Calculated properties

chromium vanadium titanium nitride CrVTiN3 (P3m1) by DFT (PBEsol) (remark: not the ground state) -> density of states within about 0.2 eV of the Fermi level 0.571 states/eV per atom, spin polarisation near the Fermi level 4.99 %, shear modulus (Hill average) 178.3 GPa, Young's modulus (Hill average) 445.6 GPa, elastic constant C11 546.1 GPa, elastic constant C12 179.3 GPa
In5AlP5Sb (P3m1) by PBEsol+D3(BJ) (remark: doubtful: it includes the strain energy of another functional's geometry) -> formation energy -0.1 eV per atom
titanium gold boride TiAuB (P-3m1) by MACE-MPA-0 (machine-learned potential) -> shear modulus (Hill average) 32.16 GPa, Young's modulus (Hill average) 85.00 GPa, elastic constant C11 220.7 GPa, elastic constant C12 71.77 GPa, elastic constant C13 37.95 GPa, elastic constant C33 79.70 GPa
post-perovskite ferric oxide by DFT (PBEsol) (remark: doubtful) -> volume 9 Å³ per atom; vs experiment: Fe2O3 (R-3c): volume 10.06 Å³/atom (diffraction)